hexagonal Mn2SbAs (P-6m2)
functional: SevenNet-l3i5 (machine-learned potential)
volume per atom: 18.0 Å3/atom

lithium niobate-type magnesium titanate
functional: MACE-MPA-0 (machine-learned potential)
remark: without LO-TO splitting
highest optical phonon frequency at Γ: 787 1/cm
lab value: MgTiO3 (R-3): highest zone-centre phonon 714 cm⁻¹ (powder, 293 K, Raman spectroscopy)